Relaxed structures from a DFT study of B on Mo's site in MoO3 (Pnma)

They can include metastable forms and reference structures, such as a clean host or a free molecule. Learned potentials proposed many of the starting structures, and made any amorphous part.

A periodic cell (BMo63O192, charge +1, atomic moments summing to 1.7 μB), relaxed in r2SCAN+rVV10 with forces of up to 0.27 eV/Å left:
256
Lattice="0 0 -15.6142 13.7642 0 -7.8071 0 -14.7136 -7.8071" pbc="T T T"
Mo 12.327 -11.981 -27.667
O 10.677 -11.981 -27.474
O 8.094 -13.794 -27.401
O 12.851 -10.155 -27.398
O 12.918 -13.79 -27.323
Mo 8.332 -13.798 -25.679
Mo 8.326 -10.121 -25.683
O 9.992 -13.802 -25.528
O 12.548 -11.965 -25.475
O 9.985 -10.129 -25.533
O 12.548 -8.329 -25.482
O 5.991 -13.796 -25.371
O 7.798 -11.958 -25.372
Mo 12.316 -8.309 -23.752
Mo 12.319 -11.965 -23.747
Mo 12.288 -4.653 -23.748
O 10.664 -11.964 -23.581
O 10.66 -8.306 -23.589
O 10.631 -4.68 -23.583
O 8.121 -13.796 -23.501
O 8.107 -10.117 -23.508
O 8.109 -6.445 -23.506
O 12.867 -13.791 -23.42
O 12.864 -10.141 -23.426
O 12.842 -6.482 -23.442
O 12.743 -2.817 -23.419
O 5.683 -11.968 -23.337
O 2.338 -13.904 -22.364
Mo 8.343 -13.795 -21.775
Mo 8.333 -10.114 -21.783
Mo 8.328 -6.439 -21.78
Mo 8.335 -2.756 -21.778
O 1.411 -13.779 -21.575
O 10 -13.796 -21.609
O 9.99 -10.114 -21.621
O 12.526 -8.294 -21.564
O 9.984 -6.455 -21.61
O 12.528 -4.637 -21.56
O 9.995 -2.746 -21.638
O 12.638 -0.826 -21.563
O 5.994 -13.797 -21.459
O 7.806 -11.955 -21.471
O 12.53 -11.976 -21.548
O 1.197 -10.213 -21.458
O 5.981 -10.119 -21.472
O 7.794 -8.279 -21.472
O 5.968 -6.44 -21.47
O 7.804 -4.597 -21.475
O 3.807 -11.968 -21.358
O 3.781 -8.297 -21.347
Mo 5.463 -11.956 -21.159
Mo 5.438 -8.28 -21.168
Mo 12.35 -0.927 -19.853
Mo 12.282 -11.956 -19.828
Mo 12.305 -8.281 -19.84
Mo 12.318 -4.606 -19.836
O 10.625 -11.949 -19.688
O 10.649 -8.282 -19.668
O 10.662 -4.593 -19.665
O 10.691 -0.912 -19.714
O 8.11 -13.792 -19.597
O 0.916 -12.005 -19.557
O 8.106 -10.115 -19.602
O 0.914 -8.315 -19.559
O 8.094 -6.435 -19.603
O 8.106 -2.758 -19.603
O 12.855 -2.752 -19.555
O 12.831 -13.787 -19.475
O 12.842 -10.127 -19.534
O 12.839 -6.448 -19.517
O 3.078 -13.781 -19.36
O 5.657 -11.954 -19.432
O 3.096 -10.14 -19.419
O 5.651 -8.282 -19.442
O 3.105 -6.46 -19.394
O 5.656 -4.597 -19.437
Mo 1.441 -10.14 -19.245
Mo 1.45 -6.465 -19.232
Mo 1.432 -13.799 -19.094
Mo 8.334 -13.792 -17.872
Mo 8.317 -10.11 -17.876
Mo 8.316 -6.431 -17.878
Mo 8.327 -2.756 -17.876
O 9.992 -13.792 -17.716
O 9.975 -10.1 -17.699
O 9.974 -6.424 -17.718
O 12.543 -4.578 -17.654
O 9.985 -2.75 -17.716
O 12.553 -0.903 -17.656
O 5.975 -13.792 -17.559
O 7.796 -11.952 -17.565
O 12.401 -11.87 -17.613
O 5.968 -10.117 -17.563
O 7.784 -8.273 -17.57
O 12.516 -8.286 -17.643
O 5.959 -6.435 -17.566
O 7.785 -4.592 -17.569
O 5.947 -2.75 -17.56
O 7.797 -0.922 -17.563
O 1.228 -10.163 -17.518
O 1.22 -6.474 -17.511
O 1.228 -2.833 -17.518
O 1.253 -13.782 -17.384
O 3.78 -11.963 -17.418
O 3.773 -8.287 -17.435
O 3.77 -4.605 -17.427
O 3.773 -0.834 -17.382
Mo 5.439 -11.955 -17.253
Mo 5.43 -8.274 -17.261
Mo 5.426 -4.595 -17.257
Mo 5.432 -0.912 -17.243
O 13.108 -13.689 -15.877
Mo 12.159 -11.844 -15.881
Mo 12.27 -8.218 -15.923
Mo 12.317 -4.572 -15.93
Mo 12.323 -0.91 -15.93
O 10.614 -8.206 -15.769
O 10.662 -4.58 -15.767
O 10.669 -0.915 -15.765
O 8.11 -13.796 -15.693
O 10.51 -11.955 -15.721
O 8.093 -10.111 -15.693
O 8.1 -6.435 -15.696
O 8.111 -2.761 -15.695
O 0.922 -11.971 -15.584
O 12.736 -10.088 -15.575
O 0.913 -8.297 -15.623
O 12.85 -6.419 -15.629
O 0.88 -4.626 -15.62
O 12.864 -2.743 -15.614
O 0.848 -1.09 -15.628
O 5.656 -11.957 -15.527
O 3.104 -10.114 -15.48
O 5.647 -8.277 -15.534
O 3.093 -6.426 -15.479
O 5.652 -4.596 -15.532
O 3.112 -2.717 -15.479
O 5.675 -0.907 -15.522
O 3.107 -13.788 -15.418
Mo 1.454 -13.789 -15.268
Mo 1.449 -10.106 -15.312
Mo 1.437 -6.42 -15.308
Mo 1.452 -2.743 -15.281
Mo 8.315 -13.792 -13.964
Mo 8.314 -10.112 -13.968
Mo 8.323 -6.437 -13.971
Mo 8.341 -2.764 -13.971
O 9.968 -13.772 -13.777
O 12.513 -12.064 -13.807
O 9.974 -10.109 -13.8
O 12.523 -8.26 -13.759
O 9.981 -6.434 -13.802
O 12.543 -4.606 -13.757
O 10 -2.764 -13.812
O 5.963 -13.795 -13.653
O 7.778 -11.951 -13.662
O 5.959 -10.116 -13.659
O 7.785 -8.276 -13.663
O 5.964 -6.437 -13.662
O 7.801 -4.599 -13.661
O 5.99 -2.761 -13.657
O 7.815 -0.922 -13.66
O 12.555 -0.894 -13.74
O 1.228 -10.14 -13.58
O 1.217 -6.446 -13.579
O 1.222 -13.784 -13.512
O 3.774 -11.959 -13.512
O 3.771 -8.278 -13.52
O 3.781 -4.593 -13.512
O 1.238 -2.801 -13.519
O 3.815 -0.932 -13.493
Mo 5.429 -8.274 -13.356
Mo 5.438 -4.598 -13.354
Mo 5.435 -11.954 -13.349
Mo 5.474 -0.927 -13.338
Mo 12.31 -8.282 -12.031
Mo 12.319 -4.604 -12.03
Mo 12.311 -0.921 -12.017
O 10.656 -8.288 -11.862
O 10.664 -4.594 -11.863
O 10.657 -0.936 -11.862
O 8.092 -10.12 -11.793
O 8.097 -6.44 -11.794
O 8.135 -2.759 -11.785
O 0.913 -11.978 -11.684
O 0.906 -8.282 -11.74
O 12.847 -6.454 -11.724
O 0.918 -4.611 -11.676
O 12.868 -2.763 -11.742
O 0.949 -0.876 -11.721
O 3.107 -13.811 -11.566
O 5.651 -11.958 -11.622
O 3.101 -10.115 -11.557
O 5.654 -8.28 -11.631
O 3.106 -6.44 -11.568
O 5.667 -4.596 -11.629
O 5.692 -0.921 -11.613
Mo 1.455 -13.798 -11.502
O 3.138 -2.765 -11.548
Mo 1.441 -10.098 -11.437
Mo 1.45 -6.439 -11.412
Mo 1.478 -2.765 -11.44
Mo 8.328 -6.443 -10.07
Mo 8.342 -2.756 -10.057
O 9.987 -6.464 -9.919
O 12.528 -4.622 -9.858
O 9.998 -2.735 -9.866
O 12.611 -0.98 -9.883
O 5.954 -10.126 -9.756
O 7.79 -8.284 -9.765
O 5.973 -6.44 -9.759
O 7.812 -4.599 -9.759
O 5.978 -2.758 -9.753
O 7.803 -0.916 -9.755
O 1.172 -10.086 -9.716
O 1.218 -6.478 -9.682
O 1.216 -2.724 -9.706
O 1.214 -13.707 -9.634
O 3.781 -12.031 -9.58
O 3.78 -8.275 -9.619
O 3.788 -4.603 -9.614
O 3.79 -0.903 -9.611
Mo 5.438 -8.278 -9.455
Mo 5.446 -4.6 -9.452
Mo 5.443 -11.966 -9.444
Mo 5.449 -0.92 -9.444
B 0.569 -13.161 -8.59
Mo 12.5 -0.972 -8.149
O 0.854 -11.965 -7.998
O 8.099 -2.753 -7.887
O 10.865 -0.721 -7.894
O 0.903 -8.304 -7.806
O 0.931 -4.598 -7.824
O 0.931 -0.897 -7.778
O 3.08 -10.131 -7.716
O 5.662 -8.28 -7.73
O 3.108 -6.45 -7.675
O 5.668 -4.6 -7.726
O 3.116 -2.759 -7.685
O 5.665 -0.917 -7.718
Mo 1.427 -10.135 -7.569
Mo 1.452 -6.447 -7.523
Mo 1.461 -2.763 -7.523
O 5.967 -2.76 -5.851
O 7.791 -0.92 -5.85
O 1.219 -6.459 -5.8
O 1.237 -2.745 -5.795
O 3.78 -4.599 -5.721
O 3.779 -0.92 -5.712
Mo 5.438 -4.601 -5.549
Mo 5.438 -0.926 -5.54
O 0.925 -4.626 -3.939
O 0.946 -0.894 -3.857
O 3.118 -2.768 -3.763
O 5.648 -0.919 -3.812
Mo 1.461 -2.799 -3.613

A periodic cell (BMo63O192, charge +3), relaxed in r2SCAN+rVV10 with forces of up to 0.35 eV/Å left:
256
Lattice="0 0 -15.6142 13.7642 0 -7.8071 0 -14.7136 -7.8071" pbc="T T T"
Mo 12.318 -11.965 -27.646
O 10.67 -11.996 -27.452
O 8.118 -13.808 -27.405
O 12.841 -10.15 -27.381
O 12.933 -13.796 -27.319
Mo 8.341 -13.809 -25.683
Mo 8.341 -10.127 -25.678
O 9.999 -13.825 -25.517
O 12.559 -11.979 -25.464
O 9.998 -10.133 -25.522
O 12.556 -8.323 -25.462
O 5.989 -13.809 -25.374
O 7.814 -11.97 -25.365
Mo 5.457 -11.968 -25.055
Mo 12.328 -11.972 -23.734
Mo 12.322 -8.307 -23.734
Mo 12.349 -4.628 -23.716
O 10.674 -11.983 -23.567
O 10.668 -8.303 -23.575
O 10.695 -4.595 -23.559
O 8.121 -13.819 -23.483
O 8.122 -10.12 -23.495
O 8.117 -6.435 -23.501
O 12.887 -13.8 -23.41
O 12.869 -10.146 -23.416
O 12.859 -6.468 -23.434
O 12.931 -2.763 -23.401
O 5.716 -11.987 -23.331
O 1.856 -14.657 -22.479
Mo 8.344 -13.771 -21.763
Mo 8.353 -10.1 -21.772
Mo 8.347 -6.432 -21.777
Mo 8.343 -2.757 -21.782
O 9.998 -13.833 -21.598
O 10.009 -10.114 -21.613
O 12.553 -8.29 -21.551
O 10.004 -6.438 -21.616
O 12.587 -4.611 -21.551
O 10.003 -2.736 -21.639
O 12.667 -0.809 -21.58
O 5.98 -13.812 -21.47
O 7.816 -11.959 -21.466
O 12.541 -11.982 -21.531
O 5.969 -10.115 -21.474
O 7.812 -8.275 -21.467
O 5.979 -6.433 -21.467
O 7.814 -4.594 -21.473
O 3.79 -11.987 -21.401
O 1.199 -10.18 -21.43
O 3.786 -8.274 -21.323
Mo 5.442 -11.927 -21.182
Mo 5.443 -8.261 -21.161
Mo 12.372 -0.926 -19.852
Mo 12.303 -11.958 -19.812
Mo 12.325 -8.283 -19.826
Mo 12.345 -4.61 -19.826
O 10.647 -11.964 -19.66
O 10.671 -8.275 -19.661
O 10.691 -4.589 -19.675
O 10.716 -0.918 -19.719
O 8.107 -13.816 -19.606
O 0.902 -12.013 -19.591
O 8.112 -10.123 -19.601
O 8.112 -6.433 -19.599
O 8.118 -2.759 -19.602
O 12.897 -2.743 -19.561
O 3.001 -13.779 -19.495
O 12.861 -13.786 -19.457
O 5.636 -11.967 -19.457
O 12.857 -10.124 -19.514
O 0.926 -8.313 -19.531
O 12.87 -6.437 -19.51
O 3.104 -10.152 -19.416
O 5.671 -8.282 -19.438
O 3.123 -6.467 -19.379
O 5.671 -4.597 -19.427
Mo 1.451 -10.142 -19.24
Mo 1.47 -6.469 -19.211
Mo 1.387 -13.793 -19.078
Mo 8.326 -13.799 -17.873
Mo 8.329 -10.116 -17.874
Mo 8.336 -6.436 -17.874
Mo 8.339 -2.76 -17.878
O 9.982 -13.812 -17.701
O 9.986 -10.111 -17.702
O 9.993 -6.42 -17.713
O 9.996 -2.748 -17.715
O 12.572 -0.91 -17.658
O 5.976 -13.815 -17.589
O 7.795 -11.967 -17.574
O 12.451 -11.892 -17.579
O 5.972 -10.134 -17.566
O 7.802 -8.281 -17.567
O 12.536 -8.274 -17.63
O 5.979 -6.448 -17.559
O 7.801 -4.596 -17.557
O 12.566 -4.56 -17.649
O 7.796 -0.93 -17.555
O 1.235 -10.193 -17.515
O 1.25 -6.489 -17.487
O 5.958 -2.76 -17.548
O 1.328 -13.792 -17.364
O 3.783 -11.995 -17.432
O 3.79 -8.306 -17.433
O 3.79 -4.638 -17.419
O 1.282 -2.771 -17.439
O 3.774 -0.889 -17.448
Mo 5.44 -11.971 -17.257
Mo 5.446 -8.293 -17.256
Mo 5.447 -4.618 -17.251
Mo 5.432 -0.927 -17.286
Mo 12.174 -11.835 -15.853
Mo 12.284 -8.208 -15.911
Mo 12.338 -4.564 -15.921
Mo 12.346 -0.913 -15.927
O 13.142 -13.701 -15.812
O 10.629 -8.2 -15.763
O 10.684 -4.562 -15.755
O 10.693 -0.925 -15.757
O 8.099 -13.816 -15.7
O 10.524 -11.947 -15.726
O 8.113 -10.126 -15.69
O 8.121 -6.443 -15.685
O 8.114 -2.75 -15.678
O 0.935 -11.992 -15.562
O 12.749 -10.082 -15.561
O 0.93 -8.326 -15.626
O 12.867 -6.407 -15.617
O 0.954 -4.67 -15.628
O 12.898 -2.741 -15.6
O 1.121 -1.006 -15.613
O 5.654 -11.983 -15.534
O 3.12 -10.147 -15.477
O 5.662 -8.29 -15.53
O 3.139 -6.502 -15.463
O 5.67 -4.609 -15.523
O 5.606 -0.901 -15.534
O 3.132 -13.801 -15.367
O 3.232 -2.869 -15.425
Mo 1.467 -10.15 -15.297
Mo 1.484 -6.511 -15.303
Mo 1.57 -2.901 -15.291
Mo 1.479 -13.808 -15.228
O 3.14 -0.007 -14.8
Mo 8.327 -13.806 -13.973
Mo 8.337 -10.127 -13.966
Mo 8.348 -6.458 -13.961
Mo 8.341 -2.792 -13.957
O 9.986 -13.81 -13.814
O 12.499 -12.06 -13.785
O 9.996 -10.117 -13.794
O 10.004 -6.434 -13.794
O 9.994 -2.731 -13.794
O 7.799 -11.967 -13.663
O 5.979 -10.134 -13.662
O 7.807 -8.287 -13.658
O 12.534 -8.244 -13.74
O 5.976 -6.454 -13.652
O 7.808 -4.602 -13.661
O 12.568 -4.585 -13.734
O 5.948 -2.754 -13.686
O 12.569 -0.9 -13.717
O 5.971 -13.805 -13.641
O 1.254 -10.139 -13.568
O 1.249 -6.468 -13.58
O 1.298 -2.802 -13.577
O 7.679 -0.928 -13.647
O 3.694 -0.795 -13.624
O 1.239 -13.792 -13.475
O 3.787 -11.96 -13.494
O 3.786 -8.31 -13.508
O 3.786 -4.651 -13.498
Mo 5.444 -4.641 -13.356
Mo 5.583 -0.923 -13.42
Mo 5.447 -11.967 -13.338
Mo 5.443 -8.305 -13.349
Mo 12.316 -8.266 -12.014
Mo 12.345 -4.59 -12.009
Mo 12.345 -0.918 -11.995
O 8.108 -10.132 -11.788
O 10.664 -8.27 -11.845
O 8.116 -6.438 -11.789
O 10.691 -4.574 -11.84
O 8.108 -2.751 -11.796
O 0.938 -0.88 -11.754
O 10.693 -0.935 -11.815
O 0.927 -11.967 -11.673
O 0.929 -8.276 -11.707
O 12.865 -6.439 -11.695
O 0.959 -4.587 -11.685
O 12.906 -2.753 -11.695
O 5.515 -0.96 -11.715
O 5.666 -11.964 -11.612
O 5.671 -8.295 -11.626
O 3.128 -6.452 -11.557
O 5.684 -4.586 -11.638
O 3.138 -2.718 -11.581
Mo 1.47 -13.783 -11.462
O 3.122 -13.786 -11.525
O 3.117 -10.115 -11.528
Mo 1.459 -10.095 -11.404
Mo 1.474 -6.434 -11.392
Mo 1.484 -2.75 -11.397
Mo 8.34 -6.445 -10.062
Mo 8.33 -2.763 -10.062
O 9.996 -6.438 -9.897
O 9.985 -2.733 -9.882
O 7.807 -8.285 -9.759
O 5.978 -6.437 -9.761
O 7.805 -4.595 -9.76
O 12.579 -4.588 -9.824
O 5.964 -2.749 -9.76
O 7.761 -0.924 -9.78
O 12.681 -0.944 -9.822
O 1.189 -10.108 -9.681
O 5.966 -10.13 -9.741
O 1.246 -6.447 -9.666
O 1.265 -2.707 -9.676
O 1.223 -13.676 -9.599
O 3.794 -12.02 -9.553
O 3.793 -8.272 -9.608
O 3.789 -4.602 -9.62
O 3.792 -0.887 -9.614
Mo 5.45 -8.278 -9.446
Mo 5.446 -4.601 -9.446
Mo 5.448 -0.923 -9.411
B 0.599 -13.153 -8.526
Mo 12.481 -0.946 -8.097
O 0.901 -11.984 -7.9
O 8.102 -2.745 -7.893
O 10.833 -0.833 -7.944
O 0.918 -8.294 -7.795
O 0.955 -4.589 -7.795
O 3.1 -10.103 -7.675
O 5.674 -8.275 -7.721
O 5.665 -4.593 -7.724
O 0.951 -0.904 -7.745
O 5.646 -0.917 -7.695
O 3.123 -6.454 -7.643
O 3.133 -2.755 -7.644
Mo 1.447 -10.129 -7.539
Mo 1.468 -6.447 -7.493
Mo 1.48 -2.768 -7.463
O 7.791 -0.926 -5.85
O 1.226 -6.443 -5.769
O 5.974 -2.759 -5.846
O 3.789 -4.601 -5.701
O 1.264 -2.742 -5.736
O 3.785 -0.925 -5.668
Mo 5.446 -4.597 -5.537
Mo 5.446 -0.93 -5.525
O 0.955 -4.607 -3.872
O 0.98 -0.892 -3.815
O 5.682 -0.931 -3.799
O 3.137 -2.791 -3.738
Mo 1.485 -2.789 -3.562

A periodic cell (BMo63O192, charge -2, atomic moments summing to 0.8 μB), relaxed in r2SCAN+rVV10 with forces of up to 0.76 eV/Å left:
256
Lattice="0 0 -15.6142 13.7642 0 -7.8071 0 -14.7136 -7.8071" pbc="T T T"
Mo 12.328 -11.955 -27.636
O 10.667 -11.972 -27.464
O 8.118 -13.794 -27.408
O 12.872 -13.794 -27.337
O 12.841 -10.114 -27.32
Mo 8.328 -13.794 -25.678
Mo 8.326 -10.121 -25.677
O 9.983 -13.794 -25.503
O 12.547 -11.962 -25.453
O 9.982 -10.123 -25.514
O 12.534 -8.273 -25.455
O 5.97 -13.794 -25.373
O 7.796 -11.958 -25.37
Mo 12.329 -11.955 -23.726
Mo 12.321 -8.273 -23.729
Mo 12.323 -4.597 -23.745
O 10.669 -11.955 -23.558
O 10.66 -8.282 -23.557
O 10.661 -4.607 -23.563
O 8.105 -13.794 -23.496
O 8.106 -10.119 -23.498
O 8.105 -6.438 -23.502
O 12.856 -13.795 -23.422
O 12.853 -10.118 -23.429
O 12.848 -6.453 -23.42
O 12.85 -2.816 -23.428
O 5.656 -11.96 -23.333
O 3.053 -13.791 -23.172
B 2.088 -13.785 -22.361
Mo 8.339 -13.795 -21.771
Mo 8.333 -10.116 -21.771
Mo 8.331 -6.437 -21.775
Mo 8.336 -2.759 -21.774
O 9.996 -13.795 -21.616
O 12.552 -11.95 -21.555
O 9.989 -10.121 -21.607
O 12.539 -8.28 -21.555
O 9.986 -6.435 -21.609
O 9.988 -2.771 -21.59
O 5.968 -13.794 -21.466
O 7.803 -11.957 -21.465
O 5.976 -10.117 -21.471
O 7.802 -8.276 -21.469
O 5.968 -6.436 -21.47
O 7.796 -4.598 -21.471
O 12.525 -4.616 -21.544
O 12.546 -0.936 -21.542
O 1.25 -13.79 -21.399
O 3.781 -11.945 -21.301
O 1.216 -10.062 -21.324
O 3.78 -8.28 -21.329
Mo 5.442 -11.953 -21.166
Mo 5.434 -8.276 -21.168
Mo 12.343 -11.955 -19.823
Mo 12.316 -8.273 -19.827
Mo 12.317 -4.597 -19.823
Mo 12.328 -0.92 -19.829
O 10.682 -11.963 -19.651
O 10.655 -8.272 -19.668
O 10.666 -0.902 -19.656
O 8.131 -13.794 -19.592
O 8.103 -10.115 -19.598
O 8.103 -6.433 -19.599
O 10.657 -4.6 -19.646
O 8.1 -2.756 -19.596
O 12.864 -13.795 -19.539
O 0.93 -11.96 -19.528
O 12.851 -10.108 -19.532
O 0.908 -8.256 -19.498
O 12.848 -6.44 -19.524
O 12.841 -2.761 -19.514
O 3.119 -13.794 -19.367
O 5.686 -11.954 -19.441
O 3.133 -10.1 -19.369
O 5.666 -8.277 -19.441
O 3.111 -6.426 -19.386
O 5.657 -4.595 -19.439
Mo 1.469 -10.099 -19.259
Mo 1.455 -13.795 -19.231
Mo 1.449 -6.421 -19.22
Mo 8.351 -13.794 -17.862
Mo 8.342 -10.113 -17.872
Mo 8.33 -6.433 -17.871
Mo 8.326 -2.754 -17.87
O 10.005 -13.793 -17.681
O 12.605 -11.942 -17.676
O 9.997 -10.103 -17.726
O 12.532 -8.258 -17.669
O 9.985 -6.431 -17.708
O 9.982 -2.754 -17.706
O 5.987 -13.795 -17.571
O 7.815 -11.954 -17.565
O 5.978 -10.115 -17.566
O 7.803 -8.274 -17.567
O 5.971 -6.433 -17.567
O 7.795 -4.593 -17.564
O 12.533 -4.603 -17.648
O 5.96 -2.753 -17.562
O 7.796 -0.917 -17.563
O 12.548 -0.913 -17.646
O 1.215 -13.795 -17.505
O 1.212 -10.115 -17.524
O 1.23 -6.422 -17.495
O 1.227 -2.794 -17.5
O 3.798 -11.957 -17.437
O 3.786 -8.265 -17.429
O 3.777 -4.594 -17.424
O 3.768 -0.901 -17.414
Mo 5.453 -11.955 -17.264
Mo 5.441 -8.273 -17.264
Mo 5.431 -4.591 -17.26
Mo 5.418 -0.912 -17.254
Mo 12.413 -11.977 -15.943
Mo 12.324 -8.279 -15.937
Mo 12.32 -4.604 -15.922
Mo 12.329 -0.921 -15.92
O 10.751 -11.846 -15.753
O 10.663 -8.271 -15.755
O 10.669 -0.922 -15.752
O 8.103 -13.794 -15.696
O 8.124 -10.115 -15.696
O 8.105 -6.436 -15.695
O 10.659 -4.596 -15.749
O 8.105 -2.756 -15.691
O 12.686 -13.795 -15.638
O 0.915 -11.951 -15.642
O 12.853 -10.06 -15.62
O 0.906 -8.274 -15.639
O 12.848 -6.423 -15.613
O 0.891 -4.625 -15.607
O 12.853 -2.758 -15.622
O 0.85 -1.028 -15.557
O 3.115 -13.794 -15.506
O 5.673 -11.958 -15.536
O 3.108 -10.106 -15.513
O 5.667 -8.277 -15.536
O 3.1 -6.42 -15.48
O 5.661 -4.598 -15.533
O 3.084 -2.695 -15.479
O 5.657 -0.915 -15.526
Mo 1.453 -13.795 -15.343
Mo 1.448 -10.102 -15.343
Mo 1.439 -6.41 -15.309
Mo 1.416 -2.701 -15.283
Mo 8.345 -13.795 -13.971
Mo 8.337 -10.116 -13.966
Mo 8.331 -6.439 -13.968
Mo 8.333 -2.759 -13.964
O 10.002 -13.795 -13.832
O 9.989 -10.103 -13.781
O 9.986 -6.443 -13.803
O 9.989 -2.756 -13.801
O 5.974 -13.794 -13.661
O 7.809 -11.957 -13.662
O 12.549 -11.938 -13.734
O 5.977 -10.119 -13.665
O 7.796 -8.278 -13.663
O 12.525 -8.26 -13.736
O 5.968 -6.439 -13.662
O 7.802 -4.599 -13.662
O 12.54 -4.597 -13.748
O 5.975 -2.758 -13.665
O 7.803 -0.918 -13.658
O 12.55 -0.926 -13.749
O 1.224 -13.794 -13.631
O 1.237 -10.102 -13.617
O 1.224 -6.45 -13.578
O 3.786 -11.948 -13.54
O 3.784 -8.284 -13.533
O 3.78 -4.595 -13.521
O 1.214 -2.813 -13.517
O 3.781 -0.928 -13.496
Mo 5.438 -11.957 -13.356
Mo 5.438 -8.28 -13.36
Mo 5.434 -4.599 -13.361
Mo 5.441 -0.922 -13.36
Mo 12.318 -8.278 -12.015
Mo 12.317 -4.603 -12.021
Mo 12.343 -0.921 -12.017
O 10.655 -4.607 -11.863
O 8.099 -10.119 -11.789
O 10.658 -8.274 -11.838
O 8.103 -6.442 -11.791
O 8.102 -2.76 -11.792
O 10.682 -0.914 -11.843
O 0.919 -11.932 -11.741
O 0.903 -8.279 -11.729
O 12.85 -6.436 -11.717
O 0.907 -4.619 -11.691
O 12.851 -2.768 -11.726
O 0.93 -0.914 -11.724
O 3.145 -13.794 -11.577
O 5.651 -11.954 -11.628
O 3.112 -10.12 -11.578
O 5.657 -8.281 -11.631
O 3.11 -6.45 -11.578
O 5.666 -4.599 -11.634
O 3.132 -2.776 -11.563
O 5.685 -0.922 -11.635
Mo 1.468 -2.776 -11.453
Mo 1.473 -13.795 -11.404
Mo 1.45 -10.123 -11.409
Mo 1.448 -6.454 -11.413
Mo 8.329 -6.443 -10.064
Mo 8.342 -2.763 -10.065
O 9.985 -6.445 -9.9
O 12.531 -4.619 -9.862
O 9.998 -2.775 -9.92
O 12.605 -0.934 -9.87
O 5.96 -10.121 -9.755
O 7.795 -8.282 -9.757
O 5.971 -6.442 -9.76
O 7.802 -4.602 -9.76
O 5.978 -2.761 -9.76
O 7.816 -0.922 -9.758
O 1.228 -13.795 -9.748
O 1.229 -10.082 -9.691
O 1.229 -6.454 -9.688
O 1.212 -2.759 -9.718
O 3.768 -11.972 -9.607
O 3.777 -8.281 -9.615
O 3.786 -4.608 -9.623
O 3.798 -0.918 -9.63
Mo 5.431 -8.284 -9.452
Mo 5.441 -4.602 -9.457
Mo 5.452 -0.92 -9.457
Mo 5.418 -11.962 -9.447
Mo 12.412 -0.899 -8.136
O 8.123 -2.76 -7.889
O 10.749 -1.029 -7.949
O 0.892 -8.25 -7.799
O 0.905 -4.602 -7.834
O 0.915 -0.925 -7.835
O 0.853 -11.848 -7.748
O 3.085 -10.179 -7.672
O 5.662 -8.277 -7.725
O 3.101 -6.454 -7.673
O 5.667 -4.598 -7.729
O 3.108 -2.769 -7.707
O 5.672 -0.918 -7.73
Mo 1.417 -10.173 -7.475
Mo 1.439 -6.464 -7.502
Mo 1.447 -2.774 -7.536
O 5.977 -2.756 -5.858
O 7.808 -0.918 -5.855
O 1.225 -6.424 -5.771
O 1.237 -2.775 -5.81
O 3.784 -4.589 -5.725
O 3.785 -0.926 -5.734
Mo 5.438 -4.594 -5.553
Mo 5.438 -0.918 -5.549
O 0.904 -4.597 -3.922
O 0.918 -0.943 -3.936
O 3.112 -2.751 -3.77
O 5.65 -0.921 -3.821
Mo 1.45 -2.752 -3.603
